Ge5Si (P-3m1) was studied in r²SCAN, where its elastic stiffness c33 equals 171.5 GPa, its elastic stiffness c44 equals 52.88 GPa, its ν (Hill average) equals 0.194, its empirical Vickers hardness estimate equals 8.847 GPa, its speed of sound (longitudinal, polycrystalline) equals 5.636 km/s and its transverse sound velocity v_t of the polycrystalline aggregate equals 3.473 km/s.
Within GGA-PBEsol, the calcium zinc phosphide CaZn2P2 (P-3m1) (-3% biaxial strain in the (10-10) plane) is found to have a cell volume per atom of 17.7 Å³ per atom. In the lab, unstrained CaZn2P2 (P-3m1) shows a volume of 19.31 Å³/atom (diffraction).
SiSn (R3m) was studied in GGA-PBE, where its enthalpy of formation equals 0.18 eV atom⁻¹.
ZrSiC2 (P63mc) was studied in r²SCAN, where its calculated band gap E_g equals 0.94 eV.